Simulation summary

Formula  Symmetry  System  Functional  Remark  Result  experiment
RbScTe2  P63/mmc  (11-20) surface, 4.3 Å film  DFT (r2SCAN)  -  ionization potential (IP) 5.03 eV  -
TaRhP  Pnma, orthorhombic  -  hybrid DFT (HSE06)  -  mean density of states in a window of roughly ±0.4 eV centred on E_F 0.424 states/eV per atom  -
chalcopyrite ZnGeP2  -  Mg_Zn defect, 1 in 8  GW (G0W0@r²SCAN)  -  calculated largest energy gap near the Fermi level 1.702 eV; calculated energy gap between occupied and unoccupied states 1.702 eV  undoped ZnGeP2 (I-42d): band gap = 2.0 eV (single crystal, absorption edge and electroreflectance)
Y6ZnGeN8  P-42m, tetragonal  Y_i[0] defect, 32-atom cell  DFT (r2SCAN)  -  maximum host-atom displacement 2.639 angstrom  -
Ir3Al4  R-3m, rhombohedral  (0001) facet, 20.2 Å film  r²SCAN+rVV10+SOC  -  mean density of states in a window of roughly ±0.2 eV centred on E_F 0.406 states/eV per atom  -
La3PdGe3  Imm2  -  DFT-PBEsol  -  ΔE_f -0.88 eV atom⁻¹  -
Sc7CoBr12  R-3, rhombohedral  Se_Br defect (site 1 of 2), 4.17% Se  r²SCAN+rVV10  -  net μ_spin per cell 1 Bohr magnetons; maximum local spin moment 0.257 Bohr magnetons  -
Pt4PdNi5  P4/mmm, tetragonal  -  DFT-PBEsol  -  minimum optical phonon frequency ω_min at the Γ point (imaginary modes negative) 49.26 1/cm  -
TaSn2  P3112, trigonal  v_Sn[0] defect, 27-atom cell  r²SCAN+D3(BJ)-ATM  -  mean density of states in a window of roughly ±0.4 eV centred on E_F 0.396 states/eV per atom  -
Ti2MoAu  Fm-3m, cubic  -  r²SCAN+SOC  doubtful: it includes the strain energy of another functional's geometry  ΔE_f -0.33 eV atom⁻¹  -
ZnIn2S2Se2  P1, triclinic  Cu_Zn defect, 1 in 5  DFT (r2SCAN)  -  unit cell dimension a 5.585 angstrom; b lattice parameter 5.654 angstrom; lattice parameter c 6.913 angstrom; ⟨d⟩ from the doped site to its 4 NNs 2.359 angstrom; relative change in volume per atom -0.513 %  -
Mg2Sc2Ag3  R-3m, rhombohedral  -  r²SCAN+SOC  -  mean density of states in a window of roughly ±0.2 eV centred on E_F 0.500 states/eV per atom  -
Co3NiCu3  R3m, rhombohedral  -  MACE-MPA-0 (machine-learned potential)  -  atomic volume 11.3 Å3/atom  -
TaRhZn2  Cmm2, orthorhombic  -  hybrid DFT (HSE06)  -  atomic volume 15.0 Å3/atom  -
TiAu2  I4/mmm, tetragonal  Si_Ti defect, 1 in 9  DFT-PBEsol  -  energy of substitution 1.86 eV  -
TiPt3  -  (100)-oriented slab, about 8 Å thick, with Ni for the outermost Pt  DFT (r2SCAN)  -  vacuum work function 4.06 eV  -
Zr6TiBi2  P-62m, hexagonal  -  r²SCAN+SOC  -  mean density of states in a window of roughly ±0.4 eV centred on E_F 0.747 states/eV per atom  -
InAl3As3Sb  P3m1, trigonal  As_In[0] defect, 32-atom cell  hybrid DFT (HSE06)  -  mean radial displacement of the defect's first coordination shell (positive outward) 0.007 angstrom; maximum host-atom displacement 0.098 angstrom  -
La2Ir4GaAs3  P-4m2, tetragonal  -  BEEF-vdW  -  mean density of states in a window of roughly ±0.4 eV centred on E_F 0.594 states/eV per atom  -
In2Ga4Te5Se  -  I_Te defect (site 3 of 5) in a sheet, 1 in 15  DFT (LDA)  doubtful  vacuum work function 3.75 eV  -
URuGa  P31m, trigonal  -  DFT (r2SCAN)  -  mean density of states in a window of roughly ±0.4 eV centred on E_F 1.112 states/eV per atom; spin polarisation in the vicinity of the Fermi level 34.08 %; maximum local spin moment 1.968 Bohr magnetons  -
Cr3Al  Pm-3n, cubic  In_Al defect, 12.5% In  DFT (r2SCAN)  -  mean density of states in a window of roughly ±0.4 eV centred on E_F 0.658 states/eV per atom  -
Cr4AlGeC2  P-6m2, hexagonal  -  DFT-PBEsol  -  bulk modulus B_0 208 GPa  -
Ru3Ni  P-6m2, hexagonal  (11-20) facet, 8.0 Å film  DFT (r2SCAN)  -  mean density of states in a window of roughly ±0.2 eV centred on E_F 1.349 states/eV per atom  -